Computed values

crystal  symmetry  system  experiment  functional  remark  result
fluorite-type cobalt disilicide  Fm3̄m  uniaxial strain ε = +1% along [111]  -  r2SCAN  -  DOS near E_F (about ±0.2 eV) 0.321 states/eV per atom; ⟨v_F⟩ 7.883 10⁵ m/s; strain energy per atom 1.020 meV atom⁻¹; uniaxial stress (+ tensile, − compressive) 2.534 GPa
GeSi₂  P3̄m1  uniaxial strain ε = -2.4% along [11̄00]  -  GFN1-xTB (tight binding)  without LO-TO splitting  ω_max(Γ) 451 cm-1
CdFeOS  R3m  -  -  LDA  -  DOS near E_F (about ±0.2 eV) 0.655 states/eV per atom; ⟨v_F⟩ 1.806 10⁵ m/s; near-E_F spin polarization -60.51 %; maximum spin magnetic moment on a single atom 3.427 Bohr magnetons
SnPbO₃  Amm2  (001) biaxial strain, ε_∥ = -3.6%, ε_⊥ = 0  unstrained SnPbO3 (Fd-3m): band gap 2.8 eV (powder, UV-vis diffuse reflectance)  HSE06  -  theoretical electronic band gap 3.79 eV
Pb₄SnTe₅  R3̄m  -  -  PET-OMat-S (machine-learned potential)  -  cell volume per atom 35.0 Å3/atom
Cs₂AgTiF₆  Fm3̄m  at 3 GPa  -  PBEsol  -  maximum spin magnetic moment on a single atom 0.884 Bohr magnetons
zirconium titanate (ZrTiO₄)  R3̄m  -  ZrTiO4 (orthorhombic, Pbcn): density 5.15 g/cm³ (theoretical density from unit cell)  r2SCAN  -  unit cell dimension a 3.529 Å; length of lattice vector c 16.90 Å; calculated density 5.551 g/cm3; avg. NN distance r_NN 2.098 Å
copper iron tin sulfide (Cu₂FeSnS₄)  I4̄2m  uniaxial strain ∥ [110]: +4.5%, transverse dimensions constant  -  LDA  -  DOS near E_F (about ±0.2 eV) 0.445 states/eV per atom; near-E_F spin polarization -37.77 %; maximum spin magnetic moment on a single atom 2.914 Bohr magnetons; strain energy per atom 13.64 meV atom⁻¹; uniaxial stress (+ tensile, − compressive) 5.032 GPa